IrNiCu (space group P3m1, No. 156); r2SCAN; calculated band gap: 0.00 eV
ZnSiN<sub>2</sub> (space group R-3m, No. 166), uniaxially strained by +1.5% along [0001]; DD-r2SCANH; calculated smallest direct gap: 4.567 eV
Ge3S2SeTe3 (space group R3); rVV10; formation energy: -0.10 eV/atom
Y3N2 (space group R-3m); vdW-DF3-opt1; density of states within about 0.2 eV of the Fermi level: 0.648 states/eV per atom
Ba<sub>2</sub>Nb<sub>2</sub>O<sub>7</sub> (space group C2/m, No. 12), uniaxially strained by -3% along [010]; r2SCAN (remark: without LO-TO splitting); highest zone-center phonon frequency: 888 cm-1
ordered MnFeIn<sub>1.5</sub>Ga<sub>0.5</sub> (space group Fmmm, No. 69); PBEsol+DMFT (remark: not the ground state); largest lasting moment of a d shell in the paramagnet: 3.115 μB; largest instantaneous moment of a d shell: 3.352 μB
Pb<sub>5</sub>C<sub>4</sub>Ge (space group Cm, No. 8); PBEsol; density of states within about 0.2 eV of the Fermi level: 0.109 states/eV per atom
ordered Mg<sub>0.5</sub>Hg<sub>0.5</sub>O (space group Pmmn, No. 59); HSE06; calculated smallest direct gap: 0.932 eV
Mg2PbSiAs4 (space group I-4); HSE06; calculated band gap: 1.27 eV
Ba<sub>3</sub>MgO<sub>4</sub> (space group R-3c, No. 167); evGW@r2SCAN; calculated band gap: 3.68 eV
MnNi<sub>2</sub>Al (space group Fm-3m, No. 225); PBEsol+DMFT; largest lasting moment of a d shell in the paramagnet: 3.452 μB; largest instantaneous moment of a d shell: 3.622 μB
ZnCd3SeTe3 (space group Pmm2); r2SCAN (remark: doubtful: two programs disagree under PBEsol); mean electronic relative permittivity: 7.444; long-wavelength refractive index (mean over directions): 2.728
ZrTaIr<sub>6</sub> (space group P4/mmm, No. 123); PBEsol; volume: 14.9 Å³/atom
SiO<sub>2</sub> (space group P2<sub>1</sub>/c, No. 14), -2.4% (001) biaxial strain; HISS; calculated smallest direct gap: 8.673 eV; vs measured: unstrained SiO2 (P42/mnm): optical gap 8.75 eV (single crystal, 290 K, optical absorption threshold)
Cu<sub>3</sub>Sn (space group P6<sub>3</sub>/mmc, No. 194); r2SCAN; lowest optical phonon at the zone centre (negative if imaginary): 85.55 cm⁻¹
NaLiSrSiO<sub>4</sub> (space group I-4, No. 82), -2% (001) biaxial strain; r2SCAN (remark: without LO-TO splitting); highest zone-center phonon frequency: 889 cm-1
Mg<sub>3</sub>BAsO<sub>3</sub> (space group P6<sub>3</sub>/mmc, No. 194); HSEsol; calculated smallest direct gap: 1.447 eV
ordered In<sub>0.25</sub>Al<sub>0.75</sub>Sb<sub>0.25</sub>As<sub>0.75</sub> (space group P3m1, No. 156); LDA; volume: 25.0 Å³/atom
Mg2HfTiO6 (space group R3), -0.75% uniaxial strain along [0001]; LAK; calculated band gap: 4.30 eV
Rb<sub>2</sub>N<sub>3</sub>I (space group P4/mbm, No. 127); PBEsol (remark: without LO-TO splitting); highest zone-center phonon frequency: 2168 cm-1
CaHgI2 (space group R-3m), +1.5% biaxial strain in the (11-20) plane; r2SCAN; lattice constant c: 30.49 Å; density: 4.618 g/cm³; mean distance to the nearest neighbour: 3.403 Å; shortest distance from Ca to its first shell of neighbours: 3.140 Å; longest distance from Ca to its first shell of neighbours: 3.157 Å; strain normal to the (11-20) plane: -0.534 %
CdAlSbSe (space group R3m); r2SCAN (remark: doubtful); mean electronic relative permittivity: 8.200; long-wavelength refractive index (mean over directions): 2.864
BeNa<sub>2</sub>I<sub>3</sub>Br (space group Cm, No. 8); r2SCAN; bulk modulus: 10 GPa
ordered Mg<sub>0.25</sub>Hg<sub>0.25</sub>Zn<sub>0.5</sub>Se (space group P-4m2, No. 115), -1.5% (001) biaxial strain; PBEsol; lowest optical phonon at the zone centre (negative if imaginary): 26.92 cm⁻¹